{"formula": "ordered Sr0.75Ca0.25S", "sg": "#65", "xc": "r2SCAN meta-GGA", "volume [Å³ per atom]": 26}
{"formula": "Ba3STe2", "sg": "#139", "xc": "r2SCAN meta-GGA", "volume [Å³ per atom]": 41}
{"formula": "HfNi4Ga", "sg": "Cmmm", "xc": "HSE06 hybrid DFT", "volume [Å³ per atom]": 13}
{"formula": "rocksalt yttrium antimonide", "sg": "#225", "xc": "r2SCAN meta-GGA", "volume [Å³ per atom]": 30, "observed": "volume = 29.28 Å³/atom (diffraction)"}
{"formula": "Pb2Sn2MgTe5", "sg": "#160", "xc": "DFT-LDA", "volume [Å³ per atom]": 30}
{"formula": "ScAgS2", "sg": "P3m1", "xc": "DFT (PBEsol)", "volume [Å³ per atom]": 20}
{"formula": "CsCl-type iron monosilicide", "case": "P = 12 GPa", "xc": "TM", "volume [Å³ per atom]": 10}
{"formula": "ordered Ge0.5Si4.5C", "sg": "#25", "case": "uniaxial [100] strain of +2.4%", "xc": "HSE06 hybrid DFT", "volume [Å³ per atom]": 17}